Computed values

We ran DFT-HSE06 on C6CdCs2FeN6 in Fm-3m and found that its computed smallest direct gap is 5.874 eV. We ran HISS on S4SnTi in P3m1 (biaxially strained by -3% in the (0001) plane) and found that its computed smallest direct gap is 1.682 eV. We ran PBE0+SOC on NbIrSi in F-43m (on the lattice of NbIrGe) and found that its computed smallest direct gap is 2.331 eV. When cuprite (Cu2O) is calculated with DFT-HSE06, the computed smallest direct gap is 1.964 eV. In experiments on it, the band gap is 2.17 eV (cuprite). When ordered YAl0.5In0.5O3 in Cm ((100)-plane biaxial strain: -3%, cell clamped out of plane) is calculated with vdW-DF2, the computed smallest direct gap is 3.233 eV. We ran HSE12s on As3PSe6 in Pm (on the lattice of As3PTe6) and found that its computed smallest direct gap is 0.673 eV. We ran DFT-r2SCAN on Ga2S2Te2Zn in C2 and found that its computed smallest direct gap is 1.340 eV. When SrAl2B2O7 in R32 is calculated with DFT-HSE06, the computed smallest direct gap is 6.414 eV. When BeMgS6Zn4 in P3m1 is calculated with DFT-HSE06, the computed smallest direct gap is 3.704 eV. When NaBiHf2O6 in R3 (+3% uniaxial strain along [11-20], other dimensions held) is calculated with DFT-HSE06, the computed smallest direct gap is 4.603 eV. We ran HISS on ordered Hf0.25Zr0.25Ti0.5S2 in P3m1 (-1% uniaxial deformation along [11-20]) and found that its computed smallest direct gap is 1.626 eV. We ran TASK on ordered BeSiP1.5Sb0.5 in C2 and found that its computed smallest direct gap is 1.440 eV. We ran DFT-HSE06 on HgMgS3Zn in P3m1 and found that its computed smallest direct gap is 1.760 eV. When w-BN in P63mc (+2.4% uniaxial strain along [1-100], other dimensions held) is calculated with GFN1-xTB (tight binding), the computed smallest direct gap is 9.015 eV. Measurements on BN (hexagonal layered, P63/mmc) find a smallest direct gap of 6.36 eV (film, 300 K, photocurrent excitation spectroscopy). When InGaAl2N4 in R-3m (at 20 GPa) is calculated with mBJ, the computed smallest direct gap is 4.336 eV. When Al2MgO6Zn2 in R3m is calculated with PBEsol+U, the computed smallest direct gap is 2.853 eV. When As2BRb3 in C2/c (under 1.5 GPa pressure) is calculated with PBEsol0, the computed smallest direct gap is 3.058 eV. When Bi2Na2O2SSe in P4mm is calculated with DFT-HSE06, the computed smallest direct gap is 2.084 eV. When Ag3CsSe2 in P-3m1 is calculated with LDA (VWN), the computed smallest direct gap is 2.057 eV. When Bi2Cl2STe in P3m1 (+2% uniaxial deformation along [0001]) is calculated with DFT (LDA), the computed smallest direct gap is 0.930 eV. When BaBiO6PbTa in Cm is calculated with evGW0@PBEsol, the computed smallest direct gap is 2.995 eV. When As2K3Na6P in Immm ((010)-plane biaxial strain: +3%, cell clamped out of plane) is calculated with DFT-HSE06, the computed smallest direct gap is 1.030 eV, the energy relative to the unstrained cell is 7.110 meV/atom and the mean in-plane stress, positive in tension is 1.446 GPa. When Ag2S in Cmcm is calculated with DFT-HSE06 (remark: doubtful: it relaxed to a cell whose proportions differ from the given one's by over 8%), the computed smallest direct gap is 1.876 eV. In experiments on Ag2S (P21/c), the band gap is 1.0 eV (300 K). When Ag2GeMgSe4 in I-4 (+0.8% uniaxial deformation along [100]) is calculated with DFT-PBEsol, the computed smallest direct gap is 0.405 eV.